With HSE06, we obtain for a barite-type potassium fluoborate(0 0 1) slab (10.5 Å film) a calculated Eg of 9.57 eV.
With r²SCAN, we obtain for In₃GaB₄As₆Sb₂ in P1 a calculated Eg of 0.00 eV.
Calculations on the (100) surface of PtTe5 in P2/m (5.1 Å film) with r2SCAN+SOC yield a calculated Eg of 0.00 eV.
Calculations on a Co₃PdNi₆(0 1 0) slab in P2₁/m (7.0 Å film) with HSE06 yield a calculated Eg of 0.00 eV.
Calculations on a Zr₂ZnAl(0 1 0) slab in Amm2 (8.4 Å film) with LDA yield a calculated Eg of 0.00 eV.
With HISS, we obtain for a Rb₂CdF₂Cl₂(1 0 0) slab in I4/mmm (4.6 Å film) a calculated Eg of 6.18 eV.
Calculations on a BaTiBi₃(10-10) slab in P6₃/mmc (13.0 Å film) with BEEF-vdW yield a calculated Eg of 0.00 eV.
Calculations on the (311) surface of L12 PtNi3 in Pm-3m (4.3 Å film) with HISS yield a calculated Eg of 0.00 eV.
With HSE06, we obtain for a magnesium germanium nitride(0 1 0) slab in P2₁/c (9.8 Å film) a calculated Eg of 3.47 eV. Measurements on MgGeN2 (Pna21) find a band gap of 4.28 eV (film, optical transmittance).
Calculations on Co₃Pt₃Ni in R3m with PBEsol+DMFT yield a calculated Eg of 0.00 eV.
With r²SCAN, we obtain for a (0001) film of Ti2W3 (about 9 Å thick ({111} on the underlying cubic axes), with Ta for the outermost Ti) a calculated Eg of 0.00 eV.
With r²SCAN, we obtain for a (10-10) film of PbSnS₂ (about 8 Å thick ({211} on the underlying cubic axes), with Hg for the outermost Pb) a calculated Eg of 0.53 eV.
Calculations on an InGaNAs(11-20) slab in R3m (3.7 Å film) with HSE06 yield a calculated Eg of 2.23 eV.
Calculations on an Y₂PdGe(0 1 0) slab in P2₁/m (12.8 Å film) with PBEsol yield a calculated Eg of 0.00 eV.
With HSE03, we obtain for a (001) film of Ir₂O₂F₃ (about 11 Å thick (on the ordered crystal's own axes)) a calculated Eg of 0.00 eV.
Calculations on the (11-20) face of rubidium hexafluorobromate(V) in R-3m (7.8 Å film) with PBEsol yield a calculated Eg of 3.87 eV.